First-principles data

In the lab, RhO2 (tetragonal, P42/mnm) shows a density of 7.2 g/cm³ (298 K). According to GGA-PBEsol, cubic rhodium oxide (RhO₂) [Fm3̄m, No. 225] has a lattice constant a of 4.846 Å, a density of 7.873 g/cm³ and a mean distance to the nearest neighbour of 2.098 Å.
At the r²SCAN level, cubic Ru₂AsSi [Fm3̄m, No. 225] (remark: without LO-TO splitting) shows a top optical phonon of 262 cm⁻¹.
Experimentally, SiO2 (P3121) has an electronic permittivity of 2.4 (α-quartz), a refractive index of 1.5 (quartz, at 2000 nm) and a size of the birefringence of 0.009 (quartz (amethyst), single crystal). According to LDA, quartz (SiO₂) [P3₁21, No. 152] has a mean electronic relative permittivity of 2.497, a long-wavelength refractive index (mean over directions) of 1.580 and a birefringence (extraordinary less ordinary index) of 0.009.
At the MACE-MPA-0 (machine-learned potential) level, monoclinic IrBi₂ intermetallic [P2₁/c, No. 14] shows a volume of 25.5 Å³ per atom.
At the r²SCAN level, hexagonal Y₄P₂Te₃ [P6̄m2, No. 187] shows a density of 4.772 g/cm³, a mean distance to the nearest neighbour of 2.979 Å, a lattice constant a of 9.000 Å, a lattice constant c of 3.970 Å and a mean distance from the Te site to its 4 nearest neighbours of 2.914 Å.
At the GGA-PBE level, NbSi3C4 [P3m1] shows an energy of formation of -0.11 eV per atom.
When InN (P63mc) is measured, the volume is 15.39 Å³/atom (diffraction). According to MACE-MPA-0 (machine-learned potential), rock salt InN has a volume of 12.9 Å³ per atom.
At the GGA-PBEsol level, cubic Li₂InPb intermetallic [Fm3̄m, No. 225] (remark: without LO-TO splitting) shows a top optical phonon of 279 cm⁻¹.
At the PET-OMat-S (machine-learned potential) level, orthorhombic SnAsGe₂ [Pmm2, No. 25] shows a shear modulus (Hill average) of 26.59 GPa, a Young's modulus (Hill average) of 69.78 GPa, a Poisson's ratio (Hill average) of 0.312, a longitudinal speed of sound in a polycrystal of 3.906 km/s, a transverse speed of sound in a polycrystal of 2.042 km/s and an elastic Debye temperature of 242.5 K.
At the HSE level, cubic strontium lead hafnium oxide (Sr₂PbHfO₆) [Fm3̄m, No. 225] shows a calculated band gap of 4.21 eV.
According to PET-MAD-S 1.6 (machine-learned potential), TiSiC2 [P3m1] (remark: without LO-TO splitting) has a top optical phonon of 873 cm⁻¹.
According to LDA, Cd4HgS5 [P3m1] (remark: doubtful: it includes the strain energy of another functional's geometry) has an energy of formation of -0.60 eV per atom.
When CdI2 (phase not stated) is measured, the formation enthalpy is -203 kJ/mol (298 K). At the r2SCAN+D4 level, CdI2 [R3m] (remark: doubtful: it includes the strain energy of another functional's geometry) shows an energy of formation of -0.94 eV per atom.
At the HSE06@PBE level, PbFCl-type YOCl (under biaxial strain of +1.5% in the (001) plane) shows a calculated smallest direct gap of 6.657 eV.
At the LDA level, trigonal tin molybdenum selenide (SnMoSe₄) [P3m1, No. 156] (remark: doubtful) shows a density of states within about 0.2 eV of the Fermi level of 0.301 states/eV per atom.
At the GGA-PBEsol level, InGaO3 [R3c] (-1.5% biaxial strain in the (0001) plane) shows a static permittivity of 13.9.